{"compound": "aluminium(II) oxide", "space_group": "Imm2", "system": "lattice parameters set to GaO values", "method": "DD-r²SCANH", "computed band gap [eV]": 4.2}
{"compound": "KMg4Sb3", "space_group": "R-3m", "system": "(0001) biaxial strain, ε = +1%", "method": "evGW0@r²SCAN", "computed smallest direct gap [eV]": 1.694}
{"compound": "Ta2Mo3IrAl2", "space_group": "P4mm", "method": "vdW-DF-cx", "density of states within about 0.2 eV of the Fermi level [states/eV per atom]": 0.754}
{"compound": "NaSr2NSe", "space_group": "P4/mmm", "method": "CAM-B3LYP", "reflectance at 589 nm [%]": 11.55, "refractive index at 589 nm": 2.029, "extinction coefficient at 589 nm": 0.000, "refractive index at 193 nm": 2.470, "extinction coefficient at 193 nm": 0.412}
{"compound": "CaLuZn", "space_group": "I4mm", "system": "lattice parameters set to CaLaZn values", "method": "DFT-r2SCAN", "resistivity from phonons at 300 K (in the basal plane) [μΩ cm]": 35.57, "resistivity from phonons at 300 K (along c) [μΩ cm]": 27.02, "electron-phonon coupling constant λ": 0.316, "electrons' mean free path at 300 K [nm]": 5.997}
{"compound": "K3Bi3Te2SSe3", "space_group": "Cm", "method": "DFT-r2SCAN", "mean distance from S to its 6 nearest neighbours [Å]": 3.174, "mean distance from Te to its 6 nearest neighbours [Å]": 3.291}
{"compound": "InGaY4N6", "space_group": "Cm", "method": "DFT-PBEsol", "lowest optical phonon at the zone centre (negative if imaginary) [cm⁻¹]": 89.03}
{"compound": "BeHg3S4", "space_group": "P-43m", "method": "DFT-r2SCAN", "energy of formation [eV/atom]": -0.4}
{"compound": "Rb2TeCl4I2", "space_group": "I4/mmm", "system": "pressure: 4.5 GPa", "method": "DFT (LDA)", "computed smallest direct gap [eV]": 1.742}
{"compound": "LaGaOSeS", "space_group": "P21/m", "method": "DFT-r2SCAN", "static permittivity": 22}
{"compound": "Ti4Pt3NiGe4", "space_group": "R3m", "method": "DFT-PBEsol", "energy of formation [eV/atom]": -0.8}
{"compound": "Rb2HfCl2I4", "space_group": "C2/m", "system": "+1% uniaxial strain along [100]", "method": "DFT-HSE06", "computed band gap [eV]": 3.4}
{"compound": "In3AlP3As", "space_group": "Amm2", "system": "(010) biaxial strain, ε = +1.2%", "method": "DFT-r2SCAN", "longest distance from Al to its first shell of neighbours [Å]": 2.514, "strain normal to the (010) plane [%]": -0.762}
{"compound": "half-Heusler HfPtGe", "method": "TASK", "hole mass (harmonic mean over directions) [m_e]": 0.285}
{"compound": "antiperovskite Ba3SnO", "space_group": "Pm-3m", "expt.": "volume = 32.34 Å³/atom (diffraction)", "method": "r²SCAN+SOC", "volume [Å³/atom]": 33}
{"compound": "Ga3AlN4", "space_group": "R3m", "system": "uniaxial [11-20] strain of +1.6%, laterally clamped", "expt.": "Al0.25Ga0.75N (alloy, amorphous): optical gap = 4.1 eV (film, from transmission cutoff near 300 nm, UV-visible transmission)", "method": "DFT (LDA)", "computed band gap [eV]": 2.1}
{"compound": "rocksalt yttrium(III) nitride", "system": "uniaxial [001] strain of +3%, laterally clamped", "expt.": "unstrained YN (Fm-3m): band gap = 1.5 eV", "method": "HISS", "computed band gap [eV]": 1.6}
{"compound": "NbTaS3Te", "space_group": "P3m1", "method": "DFT (LDA)", "density of states within about 0.2 eV of the Fermi level [states/eV per atom]": 0.917}
{"compound": "cubic antiperovskite Ca3GeO", "space_group": "Pm-3m", "system": "+1.5% uniaxial strain along [001]", "method": "DFT-PBEsol", "lowest optical phonon at the zone centre (negative if imaginary) [cm⁻¹]": 100.2}
{"compound": "Sn2SiGe2", "space_group": "R3m", "method": "PET-OMat-S (machine-learned potential)", "energy of formation [eV/atom]": 0.1}
{"compound": "Ga3Sn", "space_group": "Pm-3m", "method": "HISS", "volume [Å³/atom]": 21}
{"compound": "Ta4N3", "space_group": "I4/mmm", "system": "uniaxial [001] strain of +2.4%, laterally clamped", "method": "DFT-PBEsol", "density of states within about 0.2 eV of the Fermi level [states/eV per atom]": 0.335, "energy relative to the unstrained cell [meV/atom]": 13.12, "uniaxial stress, positive in tension [GPa]": 14.40}
{"compound": "indium orthoarsenate", "space_group": "I41/a", "system": "lattice parameters set to BiAsO4 values", "method": "DFT-HSE06", "mean distance to the nearest neighbour [Å]": 1.827, "mean distance from the In site to its 8 nearest neighbours [Å]": 2.439}
{"compound": "SrCaAuGa", "space_group": "R3m", "system": "lattice parameters set to SrCaRhGa values", "method": "DFT-PBEsol", "computed band gap [eV]": 0.0}